First-principles data

At the HSE06 hybrid DFT level, RhSbTe (P21/c) shows a computed band-gap energy (incl. SOC) of 0.00 eV.
At the HSE06 hybrid DFT level, catamarcaite (Cu6GeWS8) shows a computed band-gap energy (incl. SOC) of 2.04 eV.
According to HSE06 hybrid DFT, CsKHg2SbAs (P3m1, No. 156) has a computed band-gap energy (incl. SOC) of 0.00 eV.
At the r2SCAN+rVV10 level, RbAmPo2 (R-3m, No. 166) shows a computed band-gap energy (incl. SOC) of 0.00 eV.
At the r2SCAN+rVV10 level, Cs3Pb2Cl9 (P-3m1, No. 164) shows a computed band-gap energy (incl. SOC) of 0.00 eV.
At the r2SCAN meta-GGA level, BiCm3Ru4O14 (C2) shows a computed band-gap energy (incl. SOC) of 0.14 eV.
According to r2SCAN meta-GGA, CuAg2Au6 (C2/m, No. 12) has a computed band-gap energy (incl. SOC) of 0.00 eV.
At the r2SCAN meta-GGA level, Hf3Zr2NbN6 (C2/m, No. 12) shows a computed band-gap energy (incl. SOC) of 0.00 eV.
At the r2SCAN meta-GGA level, Mg5Pd2Au (Pbam, No. 55) shows a computed band-gap energy (incl. SOC) of 0.00 eV.
According to r2SCAN meta-GGA, NpCu4Al8 (I4/mmm) has a computed band-gap energy (incl. SOC) of 0.00 eV.
At the r2SCAN meta-GGA level, Ca6Au2S (P21/c, No. 14) shows a computed band-gap energy (incl. SOC) of 0.00 eV.
According to r2SCAN meta-GGA, TaNb2Ir3 (P4/mmm, No. 123) has a computed band-gap energy (incl. SOC) of 0.00 eV.
At the r2SCAN meta-GGA level, IrAu2Zn6 (C2/m, No. 12) shows a computed band-gap energy (incl. SOC) of 0.00 eV.
According to r2SCAN meta-GGA, SnP2 (Pa-3, No. 205) has a computed band-gap energy (incl. SOC) of 0.00 eV.
At the r2SCAN meta-GGA level, YHfZr2N4 (R3m) shows a computed band-gap energy (incl. SOC) of 0.00 eV.
According to r2SCAN meta-GGA, Pt8GeSi2 (C2/m, No. 12) has a computed band-gap energy (incl. SOC) of 0.00 eV.
At the r2SCAN meta-GGA level, Ti2RuIr (Fm-3m, No. 225) shows a computed band-gap energy (incl. SOC) of 0.00 eV.
At the r2SCAN meta-GGA level, SrAg2GaSn (I4mm, No. 107) shows a computed band-gap energy (incl. SOC) of 0.00 eV.
At the HSE06 hybrid DFT level, BaAgAu3 (Cmcm, No. 63) shows a computed band-gap energy (incl. SOC) of 0.00 eV.
At the r2SCAN meta-GGA level, NiPt5Ag2 (I4/mmm, No. 139) shows a computed band-gap energy (incl. SOC) of 0.00 eV.
Experiment gives YbCoGa5 (P4/mmm) a band gap of 0 eV (a metal, no gap). According to r2SCAN meta-GGA, YbCoGa5 (P4/mmm, No. 123) has a computed band-gap energy (incl. SOC) of 0.00 eV.
According to r2SCAN meta-GGA, Na3YbF7 (Cm, No. 8) has a computed band-gap energy (incl. SOC) of 0.00 eV.
At the HSE06 hybrid DFT level, CuSn2S4 (Fd-3m) shows a computed band-gap energy (incl. SOC) of 0.00 eV.
At the r2SCAN+rVV10 level, K3LiU2Se6 (C2/m, No. 12) shows a computed band-gap energy (incl. SOC) of 0.11 eV.